PBEsol predicts that CoAgGa₂ (Amm2, orthorhombic) has a theoretical E_g of 0.00 eV.
PBE predicts that LaBiAl2O6 (P4/mmm) has a softest optical mode frequency at q = 0 (negative if unstable) of -118.9 cm^-1.
AM05 gives HgZnTe₂ (R3m, rhombohedral) a volume of 32.0 A^3/atom.
MACE-MPA-0 (machine-learned potential) gives orthorhombic-I HfO₂ (Pbca, orthorhombic) a volume of 11.7 A^3/atom. Measurements on it find a volume of 11.04 Å³/atom (diffraction).
PBE+D3(BJ) predicts that B1 KBr has a Poisson's ratio ν_H in the Hill approximation of 0.278, a longitudinal sound speed in the polycrystalline material of 3.125 km s⁻¹, a polycrystalline transverse sound velocity of 1.732 km s⁻¹ and a θ_D from elastic constants of 175.1 K. Experimentally, it has a Poisson's ratio of 0.3 (rocksalt), a longitudinal speed of sound of 3.08 km/s (298 K), a transverse speed of sound of 1.685 km/s (NaCl structure, polycrystal, derived from elastic constants and density, VRH average) and a Debye temperature of 177 K (rock salt).
LDA gives AgVTe₂ (R3̄m, rhombohedral) (cell parameters taken from AgSbTe₂) a theoretical E_g of 0.00 eV.
r²SCAN predicts that Cr₂S₃O₁₀ (P2₁/m, monoclinic) has a magnetization M of 0.00 Bohr magnetons per atom.
PBE+U gives EuZn5Ga (P63/mmc) a magnetization M of 1.01 Bohr magnetons per atom.
PET-OMAD-S (machine-learned potential) predicts that CdGeAs₂ (Aem2, orthorhombic) has a Hill shear modulus of 23.54 GPa, an E_VRH of 62.03 GPa, a max. Γ phonon freq. (computed cell) of 268.9 cm^-1, an energy per atom referenced to the I4̄2d atomic arrangement of 27.30 meV atom⁻¹, a Poisson's ratio ν_H in the Hill approximation of 0.318 and a longitudinal sound speed in the polycrystalline material of 3.993 km s⁻¹. In the lab, CdGeAs2 (I-42d) shows a shear modulus of 29.5 GPa, a Young's modulus of 76.2 GPa, a Poisson's ratio of 0.32 and a longitudinal speed of sound of 3.78 km/s.
LDA predicts that SnZr₂CGe₂ (I4̄m2, tetragonal) has a theoretical E_g of 0.00 eV.
RPBE predicts that Hf₄WC₅ (R3̄m, rhombohedral) (remark: doubtful: it includes the strain energy of another functional's geometry) has a formation energy per atom of -0.76 eV/atom.
r2SCAN+rVV10 gives CdSn5S6 (Pm) (+1.5% biaxial strain in the (010) plane) a volume of 24.2 A^3/atom.
PBE+D3(BJ) gives TaW₂SnS₈ (Pmm2, orthorhombic) a density of electronic states g(E) within roughly 0.4 eV on either side of the Fermi level of 0.352 states/eV per atom.
LDA predicts that CoSbS (P2₁3, cubic) (uniaxial strain ε = -1.5% along [001]) has a m_e* of 4.32 m_e.
PW91 predicts that Ag₂CO₃ (C2/m, monoclinic) has a m_e* of 0.56 m_e.
PBE predicts that GeSiCSn (Cm, monoclinic) (uniaxial strain ε = +1.5% along [001]) has a d_max from Si to its first coordination shell of 1.865 Å.
PBE gives CdZnTe₂ (P3m1, trigonal) (uniaxial strain ε = +1.6% along [11̄00]) a theoretical minimum direct band gap of 0.758 eV.
PBEsol predicts that HfTi₃N₄ (P4/mmm, tetragonal) (+3% biaxial strain parallel to (100)) has a density of electronic states g(E) within roughly 0.2 eV on either side of the Fermi level of 0.430 states/eV per atom.
PBEsol predicts that Zr2CSe MAX phase (P63/mmc) has a formation energy per atom of -1.33 eV/atom.
SevenNet-l3i5 (machine-learned potential) gives CoPtNi₂Si₄ (Pm, monoclinic) (uniaxial strain ε = +1% along [001]) a volume of 12.8 A^3/atom.
PBE gives a sheet of AsNbTe₄ a formation energy per atom of -0.05 eV/atom.
PET-OMAD-S (machine-learned potential) predicts that HfZr2N3 (P-3m1) has a Hill shear modulus of 141.3 GPa, an E_VRH of 356.9 GPa, an elastic stiffness constant C11 of 426.8 GPa, an elastic stiffness constant C12 of 139.1 GPa, an elastic stiffness constant C13 of 185.3 GPa and an elastic stiffness constant C33 of 380.5 GPa.
PET-MAD-S 1.6 (machine-learned potential) predicts that Be₃Hg₂ZnTe₆ (P3m1, trigonal) has a softest optical mode frequency at q = 0 (negative if unstable) of 20.82 cm^-1.
r²SCAN gives RuCo₃GeSi₃ (R3, rhombohedral) (+1.5% biaxial strain parallel to (0001)) a density of electronic states g(E) within roughly 0.2 eV on either side of the Fermi level of 0.514 states/eV per atom, a spin polarization around the Fermi energy of -55.14 % and a largest atomic spin magnetic moment of 0.507 Bohr magnetons.
MS2 gives TaNbAsSb (Imm2) a density of electronic states g(E) within roughly 0.2 eV on either side of the Fermi level of 0.228 states/eV per atom and a ⟨v_F⟩ of 3.773 10⁵ m/s.
PBEsol predicts that HfSnSe3Te (Cm) (+3% biaxial strain in the (100) plane) has a theoretical E_g of 0.00 eV.
GFN1-xTB (tight binding) predicts that Al₆P₅As (P3m1, trigonal) has a volume of 21.5 A^3/atom.
PBEsol predicts that WMoO₆ (P4mm, tetragonal) (-2.4% biaxial strain parallel to (001)) (remark: doubtful) has a softest optical mode frequency at q = 0 (negative if unstable) of -495.1 cm^-1.
r²SCAN gives La₂CoIn₅Ga₅ (I4̄m2, tetragonal) a density of electronic states g(E) within roughly 0.4 eV on either side of the Fermi level of 0.300 states/eV per atom.
Tersoff (force field) gives SiGe (P3̄m1, trigonal) (uniaxial strain ε = -4.5% along [0001]) a volume of 20.7 A^3/atom.
PBEsol gives MnFe₃ (R3̄m, rhombohedral) (+0.5% biaxial strain parallel to (112̄0)) a density of electronic states g(E) within roughly 0.2 eV on either side of the Fermi level of 1.172 states/eV per atom, a ⟨v_F⟩ of 2.692 10⁵ m/s, a spin polarization around the Fermi energy of 50.84 %, a largest atomic spin magnetic moment of 2.052 Bohr magnetons, a strain energy E_s of 0.760 meV atom⁻¹ and a direction-averaged in-plane stress σ_ip (positive for tension) of 2.230 GPa.
PBE+D3(BJ) predicts that Pb₂Zn₃P₂O₂ (I4/mmm, tetragonal) (uniaxial strain ε = -1.2% along [100]) has a strain energy E_s of 0.897 meV atom⁻¹ and an axial stress under uniaxial loading (tensile positive) of -1.451 GPa.